Computed values

Q: What does rVV10 give for chalcopyrite LiInTe2 in I-42d?
A: The volume per atom is 34 Å^3/atom.

Q: What does vdW-DF2 give for cubic zirconium oxide?
A: The volume per atom is 12 Å^3/atom.
Experimentally, ZrO2 (Fm-3m) has a volume of 10.99 Å³/atom (diffraction).

Q: What does revPBE give for L12 YPd₃?
A: The lattice parameter a is 4.158 angstrom.
Experimentally, it has a = 4.076 Å (ordered Cu3Au type).

Task: estimate the PBEsol, Reuss's bound, as under hydrostatic pressure result for dipotassium magnesium dicarbonate in R3̄m.
Answer: bulk modulus K 49 GPa
In the lab, it shows a bulk modulus of 57 GPa (single crystal, synchrotron single-crystal XRD in a diamond-anvil cell).

Task: estimate the HSE06 result for farringtonite (tribasic magnesium phosphate).
Answer: E_form -2.8 eV per atom
Experiment gives Mg3(PO4)2 (P21/c) a formation enthalpy of -3780 kJ/mol (powder, 298 K, tabulated thermochemical value).

Task: estimate the PBE+U result for Cr2O3 in R-3c (remark: of the electrons alone, at long wavelengths).
Answer: real part of the refractive index 2.54 and refractive index anisotropy (Δn) 0.0660
Experiment gives it a refractive index of 2.5 (at 589.3 nm, 293 K).

Q: What does B3LYP give for Hg₃AsS₄Cl in P6₃mc (remark: it relaxed far from the starting structure)?
A: The theoretical minimum direct energy gap is 2.98 eV.

Task: estimate the r2SCANh result for Ta₂AlC MAX phase.
Answer: lattice parameter a 3.077 angstrom and lattice constant c 13.878 angstrom
When Ta2AlC (P63/mmc) is measured, a = 3.07, c = 13.8 Å (MAX phase).

Q: What does HSEsol give for barium magnesium niobium oxide in P3̄m1?
A: The lattice parameter a is 5.721 angstrom and the lattice constant c is 7.024 angstrom.
As measured, it has a = 5.776, c = 7.089 Å (hexagonal perovskite, ceramic, 298 K).

Task: estimate the G0W0 from r2SCAN result for Ga4SnS7 in Pc (on the r2SCAN structure).
Answer: theoretical Eg 3.8 eV
In experiments on Ga4SnS7 (Pc), the band gap is 3.1 eV.

Q: What does AM05 give for TlSe-type thallium indium selenide?
A: The E_form is -0.5 eV per atom.

Q: What does LDA give for CaCu5-type lanthanum pentanickel in P6/mmm?
A: The lattice parameter a is 4.866 angstrom and the lattice constant c is 3.865 angstrom.
Measurements on it find a = 5.013, c = 3.983 Å.

Q: What does PBE give for CoBr2 in P-3m1?
A: The high-frequency dielectric constant is 5.94.

Q: What does PBE give for Zn₃P₂S₈ in P4̄n2?
A: The lattice parameter a is 7.918 angstrom and the lattice constant c is 9.192 angstrom.
In the lab, it shows a = 7.823, c = 9.053 Å (diffraction).

Task: estimate the revTPSS result for hexagonal Sc₃In.
Answer: E_form -0.3 eV per atom

Q: What does B3LYP give for forsterite (Mg2SiO4) in Pnma?
A: The elastic tensor component C33 is 322 GPa, the elastic tensor component C44 is 77.8 GPa and the elastic tensor component C66 is 59.2 GPa.